When Ru$_2$SrGe$_2$ [I4/mmm, no. 139] is calculated with PBEsol, the atomic volume is 18.8 Å³/atom. When In$_2$Sb$_4$Se$_4$Te$_5$ [Cm, no. 8] is calculated with r2SCAN+D3(BJ), the atomic volume is 29.9 Å³/atom. When Rh4Co6NiRu [P-1] is calculated with r2SCAN (remark: doubtful), the atomic volume is 12.3 Å³/atom. When PtBaTe [Cmcm, no. 63] is calculated with PET-MAD-S 1.6+D3(BJ) (machine-learned potential), the atomic volume is 28.7 Å³/atom. When GaTa$_4$Hf$_4$Si$_3$ [P2, no. 3] is calculated with PBEsol, the atomic volume is 17.1 Å³/atom. When vanadium dioxide (VO$_2$) [I4/m, no. 87] is calculated with PBEsol, the atomic volume is 11.7 Å³/atom. In the lab, VO2 (P21/c) shows a volume of 9.84 Å³/atom (diffraction). When CuTa [P4/nmm, no. 129] is calculated with r2SCAN, the atomic volume is 14.8 Å³/atom. When NiBaSi [P4/nmm, no. 129] is calculated with SevenNet-l3i5 (machine-learned potential), the atomic volume is 27.9 Å³/atom. When BiKSSe [R3m, no. 160] is calculated with r2SCAN+rVV10, the atomic volume is 28.3 Å³/atom. We ran r2SCAN+D3(BJ) on IrLi$_2$Br$_2$Cl$_4$ [P$\bar{1}$, no. 2] and found that its atomic volume is 21.4 Å³/atom. We ran r2SCAN on Hf2ZrO [C2] and found that its atomic volume is 17.3 Å³/atom. We ran r2SCAN on TaNbMo12 [R-3] and found that its atomic volume is 15.9 Å³/atom. We ran r2SCAN on Zn$_4$Pt$_5$W [P4/mmm, no. 123] and found that its atomic volume is 14.4 Å³/atom. We ran PBEsol on InCuPdTi [F$\bar{4}$3m, no. 216] and found that its atomic volume is 15.4 Å³/atom. We ran r2SCAN on Cd$_2$Hg [I4/mmm, no. 139] and found that its atomic volume is 22.9 Å³/atom. We ran PBEsol on AlGaSTeSe [P1, no. 1] and found that its atomic volume is 25.9 Å³/atom. When Ca6Sc2N2Bi3Sb [C2] is calculated with GAM, the atomic volume is 26.4 Å³/atom. When Pd8InAl2 [C2/m] is calculated with PET-OMat-S (machine-learned potential), the atomic volume is 15.5 Å³/atom. We ran MACE-MPA-0 (machine-learned potential) on Ga$_4$P$_3$Sb [I$\bar{4}$2m, no. 121] and found that its atomic volume is 22.8 Å³/atom. We ran PET-OMat-S (machine-learned potential) on Ga$_3$IrLa [I4mm, no. 107] and found that its atomic volume is 20.3 Å³/atom. When SnTiPb$_2$O$_6$ [P4/mmm, no. 123] is calculated with PBEsol+U, the atomic volume is 12.9 Å³/atom. When AlCo$_5$ [P$\bar{6}$2m, no. 189] is calculated with PBEsol, the atomic volume is 10.7 Å³/atom. We ran MACE-MPA-0 (machine-learned potential) on Cu$_4$Ti$_3$Ge$_2$ [P$\bar{6}$2m, no. 189] and found that its atomic volume is 14.3 Å³/atom. When Ge$_3$Si$_3$N$_8$ [Cc, no. 9] is calculated with MACE-MPA-0 (machine-learned potential), the atomic volume is 11.7 Å³/atom. When SbVS4 [C2/m] is calculated with rVV10, the atomic volume is 21.4 Å³/atom. When Cd$_3$S$_2$Te [Fdd2, no. 43] is calculated with PET-MAD-S 1.6 (machine-learned potential), the atomic volume is 28.3 Å³/atom. We ran PBEsol on chalcopyrite magnesium germanium arsenide and found that its atomic volume is 24.6 Å³/atom. We ran PET-MAD-S 1.6 (machine-learned potential) on Ag$_2$CaGeF$_8$ [Cmmm, no. 65] and found that its atomic volume is 15.6 Å³/atom. When Hf8Co4Sn3Sb [Cm] is calculated with PBEsol, the atomic volume is 18.9 Å³/atom. We ran MEAM (force field) on Co2Pt3 [I4/mmm] and found that its atomic volume is 13.8 Å³/atom. When LaRhAsO [P4/nmm] is calculated with MACE-MPA-0 (machine-learned potential), the atomic volume is 18.0 Å³/atom. We ran PET-OMAD-S (machine-learned potential) on GaInPt$_4$Y$_2$ [P$\bar{3}$m1, no. 164] and found that its atomic volume is 19.1 Å³/atom.